First-principles data

[DFT-HSE06] LaB3O6 [C2/c, no. 15]: Young's modulus in HSE06 = 143 GPa, shear modulus = 55 GPa, bulk modulus = 122 GPa
[DFT-HSE06] TlAgTe [Pnma, no. 62]: Young's modulus in HSE06 = 32 GPa, shear modulus = 12 GPa, bulk modulus in HSE06 = 35 GPa, polycrystalline Poisson's ratio = 0.348
[DFT-HSE06] MgMnTi2O6 [R3, no. 146]: Young's modulus in HSE06 = 214 GPa, shear modulus in HSE06 = 82 GPa, bulk modulus = 178.4 GPa
[DFT-HSE06] RaLa2Sc2O7 [P4_2/mnm, no. 136]: Young's modulus in HSE06 = 190 GPa, shear modulus in HSE06 = 75 GPa, bulk modulus = 140 GPa
[DFT-HSE06] Zn2Cr3O8 [P6_3mc, no. 186]: Young's modulus in HSE06 = 179 GPa, shear modulus = 68 GPa, bulk modulus = 170 GPa, longitudinal sound speed = 7.14 km/s
[DFT-HSE06] LaYO3 [Ibca]: Young's modulus in HSE06 = 145 GPa, shear modulus in HSE06 = 55 GPa, bulk modulus in HSE06 = 134 GPa, Young's modulus over density = 26.2 GPa cm³/g
[DFT-HSE06] YBO3 [R-3c, no. 167]: Young's modulus in HSE06 = 161 GPa, shear modulus = 61 GPa, bulk modulus = 146 GPa, shear modulus of the softest plane and direction = 42.0 GPa, share of the volume's shrinking that falls along the least compressible direction = 20.8 %; vs expt.: YBO3 (monoclinic pseudo-vaterite, C2/c): bulk modulus 164 GPa (high-pressure powder XRD)
[DFT-HSE06] TlDySe2 [R-3m, no. 166]: Young's modulus in HSE06 = 62 GPa, shear modulus in HSE06 = 25 GPa, bulk modulus = 41.5 GPa
[DFT-HSE06] Mn2FeTaO6 [R3]: Young's modulus in HSE06 = 189 GPa, shear modulus = 71.5 GPa, bulk modulus in HSE06 = 176 GPa
[DFT-HSE06] Na2MnSn3O8 [R3m, no. 160]: Young's modulus in HSE06 = 85 GPa, shear modulus = 32 GPa, bulk modulus = 75 GPa, longitudinal sound speed = 4.912 km/s
[DFT-HSE06] BaAuO2 [C2/m, no. 12]: Young's modulus in HSE06 = 76 GPa, shear modulus in HSE06 = 28 GPa, bulk modulus = 80.1 GPa